Calculated properties

Formula  Space group  System  Method  Remark  Result  measured
La₃AlS  Pm3̄m  -  PBEsol  -  volume per atom 31.7 Å3/atom  -
LaAgHgGa₂  F222  -  GAM  -  near-Fermi-level density of states (DOS, window half-width ≈ 0.4 eV) 0.607 states/eV per atom  -
Rb2OsO2F4  C2/m  +1.5% shear strain between [010] and [100]  r2SCAN  -  εs 7.3  -
LuAlTa2O8  P2/m  -  PBEsol  -  polycrystalline transverse sound velocity 3.470 km/s; Debye temperature from elastic constants 511.5 K  -
Mo₂ReSSe₅  Cm  ε_biax = -1.6% in the (001) plane  HSE06+D3(BJ)  -  calculated bandgap 0.00 eV  -
GaAlBi₂  R3m  -  PBEsol  -  formation energy 0.08 eV atom⁻¹  -
AgAlSe2  P-4m2  -0.75% biaxial strain in the (001) plane  PBEsol  without LO-TO splitting  highest-frequency Γ mode without LO–TO splitting 391 1/cm  -
MgCd₃HgS₅  R3m  -  PBEsol  -  single-crystal elastic constant C13 42.84 GPa; single-crystal elastic constant C33 93.76 GPa; single-crystal elastic constant C44 15.04 GPa; isotropic Poisson ratio (VRH) 0.369; longitudinal wave velocity of the polycrystalline aggregate 4.115 km/s; polycrystalline transverse sound velocity 1.874 km/s  -
wurtzite BeO  P63mc  +5.4% shear strain between [11-20] and [0001]  r²SCAN+rVV10  -  energy relative to the unstrained structure 9.132 meV/atom; shear stress 7.874 GPa  -
BaTiF₆  Fm3̄m  -  PBEsol  doubtful  effective mass of electrons 4.80 m_0  -
ScAlSb₂S₆  R3m  -  PET-OMAD-S+D3(BJ) (machine-learned potential)  doubtful: the cell is unstable against strain in DFT  bulk modulus 49 GPa  -
Ca3MgC6  Pm  -  PBEsol+D3(BJ)  doubtful: it includes the strain energy of another functional's geometry  mixing energy relative to Mg₂C₃ and Ca₂C₃ in the Pnnm structure 11.78 meV/atom  -
Ba₂SeTe  R3̄m  -  PBEsol  -  volume per atom 38.3 Å3/atom  -
Ga₅In₃P₈  P3m1  -  MACE-MPA-0 (machine-learned potential)  -  bulk modulus 72 GPa  -
SnGeSi  P3̄m1  ε_biax = +1.5% in the (0001) plane  PET-OMAD-S (machine-learned potential)  -  volume per atom 25.9 Å3/atom  -
CaCo₂Ge₂  I4/mmm  -  MACE-MPA-0 (machine-learned potential)  -  volume per atom 16.3 Å3/atom  -
In2PbBr6  R3  -  HSE06+D3  -  volume per atom 38.8 Å3/atom  -
Hg₃Zn₃Se₅Te  P3m1  -  PET-OMAD-S (machine-learned potential)  -  single-crystal elastic constant C44 15.92 GPa; isotropic Poisson ratio (VRH) 0.348; longitudinal wave velocity of the polycrystalline aggregate 3.326 km/s; polycrystalline transverse sound velocity 1.604 km/s; Debye temperature from elastic constants 180.2 K  -
GaAl₂P₃  P3m1  uniaxial strain ε = +3% along [0001]  HSE06@PBE  -  calculated bandgap 2.14 eV  -
Y₃GeTe₂  P3̄m1  -  r2SCAN  -  bulk resistivity at room temperature 30.5 uOhm cm  -
zeta′-Au₅Sn  -  -  LDA  -  volume per atom 17.7 Å3/atom  volume 17.88 Å³/atom (diffraction)
Y2AlN3  P-3m1  -  PBEsol  -  bulk modulus 186 GPa  -
LaMnNbO₆  P312  -  r2SCAN  -  lowest optical-branch frequency at the BZ center (negative for an imaginary mode) 74.63 1/cm  -
Pt₇Ni₂  P3̄1m  at 5 GPa  r2SCAN  -  magnetization M 0.44 Bohr magnetons per atom  -
AuCuInGaTe₄  I4̄  -  HSE06  -  volume per atom 30.2 Å3/atom  -
SrPdH₄  Immm  -  r²SCAN+rVV10  -  effective mass of electrons 0.47 m_0  -
PbB₂Se₂S₂  C2  -  PET-OMAD-S (machine-learned potential)  -  volume per atom 20.1 Å3/atom  -
PtSe  R3m  -  HSE06  doubtful  near-Fermi-level density of states (DOS, window half-width ≈ 0.2 eV) 0.349 states/eV per atom  -
Au2Sn  P4/nmm  -  HSE06  -  near-Fermi-level density of states (DOS, window half-width ≈ 0.2 eV) 0.291 states/eV per atom  -
Ga8P4As3Sb  P3m1  -  PET-MAD-S 1.6+D3(BJ) (machine-learned potential)  -  single-crystal elastic constant C44 35.60 GPa; isotropic Poisson ratio (VRH) 0.249; Vickers hardness predicted by an empirical model 6.464 GPa; longitudinal wave velocity of the polycrystalline aggregate 5.119 km/s; polycrystalline transverse sound velocity 2.961 km/s; Debye temperature from elastic constants 350.0 K  -
GdCuO2  R-3m  -  r2SCAN  -  volume per atom 16.0 Å3/atom  -
Ti₃C₂  R3̄m  -  HSE06  -  near-Fermi-level density of states (DOS, window half-width ≈ 0.2 eV) 0.383 states/eV per atom  -